[r2SCAN] Ir2O3 in R-3c (remark: doubtful): me* = 2.78 m₀
[PBEsol+DMFT] corundum-type V2O3 in R-3c, +2.4% uniaxial strain along [0001]: maximum dynamically screened moment of a d shell in the paramagnetic state = 1.555 μB, maximum equal-time d-shell moment = 2.042 μB, quasi-particle mass in units of the bare band mass = 4.557
[r2SCAN] MgCu₂GeSSe₃ in Cm, under 2 GPa: mean atomic volume = 21 A^3/atom
[HSE06] Si₂CGe in Fmm2, -1.6% uniaxial deformation along [001]: mean atomic volume = 16 A^3/atom
[SevenNet-0 (machine-learned potential)] ordered In₀.₂₅Al₀.₇₅Sb₀.₅As₀.₅ in Amm2: Debye temperature ΘD from the average sound velocity = 237.1 K
[HISS] CoZnP₂O₇ in P1: magnetic moment = 0.3 μB/atom
[GFN1-xTB (tight binding)] GaRh₇ in Fm3̄m, +0.8% uniaxial deformation along [001]: mean atomic volume = 14 A^3/atom
[r2SCAN] inverse Heusler GaFeMn₂ in F4̄3m (remark: doubtful): magnetic moment = 1.8 μB/atom; vs lab value: GaFeMn2 (tetragonal Heusler (D0_22-type), I4/mmm): saturation moment per atom = 0.1775 μB (5 K, magnetometry)
[LDA] CdPb₄Te₅ in I4/m (remark: doubtful: it includes the strain energy of another functional's geometry): enthalpy of formation = -0.3 eV per atom
[PBEsol] Ru₅Ti in P6̄2m: DOS within ~0.2 eV of EF = 1.216 states/eV per atom, direction-averaged Drude plasma frequency = 4.763 eV, basal-plane Drude plasma energy ħω_p = 4.537 eV, intraband plasma energy for polarisation parallel to the c axis = 5.184 eV, mean ρ0 × λ over crystal directions = 7.147 10⁻¹⁶ Ω m², in-plane ρ0 × λ (⊥ c) = 8.163 10⁻¹⁶ Ω m²
[PBEsol+DMFT] Rh₃W in P6₃/mmc: maximum dynamically screened moment of a d shell in the paramagnetic state = 0.071 μB, maximum equal-time d-shell moment = 1.277 μB, quasi-particle mass in units of the bare band mass = 1.146
[PBEsol] Ni₅Mn in P2/m: mean atomic volume = 11 A^3/atom
[PBEsol] YCu3Ga2 in Cmmm: mean atomic volume = 15 A^3/atom
[LDA] NiTiSi₂ in P4/nmm: enthalpy of formation = -0.7 eV per atom
[HSE12] Hf2In2N in R-3m, at 12 GPa: DOS within ~0.2 eV of EF = 0.267 states/eV per atom
[LDA] ordered Sc₀.₅In₀.₅N in C2/m: me* = 0.44 m₀
[SevenNet-l3i5 (machine-learned potential)] LaYFe2Ge2Si4 in Amm2: compression modulus = 114 GPa
[HSE06] W₃HfTa₂ in Cmmm: DOS within ~0.2 eV of EF = 0.778 states/eV per atom
[PBEsol] MoPt2-type Ni₂Cr: enthalpy of formation = 0.0 eV per atom
[PET-OMat-S (machine-learned potential)] Pb3MoO6 in R-3: mean atomic volume = 17 A^3/atom
[rVV10] Sn2HfSiS2Se6 in Cm: E_mix (ref. SnHfSSe₃ and SnSiSSe₃, both P3m1) = 25.52 meV/atom
[SCAN] SnMgO₃ in C2/m: theoretical band gap = 2.8 eV; vs lab value: SnMgO3 (phase not stated): optical gap = 3.38 eV (film, direct allowed, spray-deposited from 1:1 Mg:Sn solution, annealed at 500 C, Tauc plot)
[LDA] ordered HfS₁.₅Se₀.₅ in Pm, (100) biaxial strain, ε = -0.75%: theoretical min. direct gap = 0.571 eV
[r2SCAN] YAu2Si2 in I4/mmm, +6.75% shear strain between [110] and [001] (remark: without LO-TO splitting): highest-frequency Γ mode without LO–TO splitting = 482 cm-1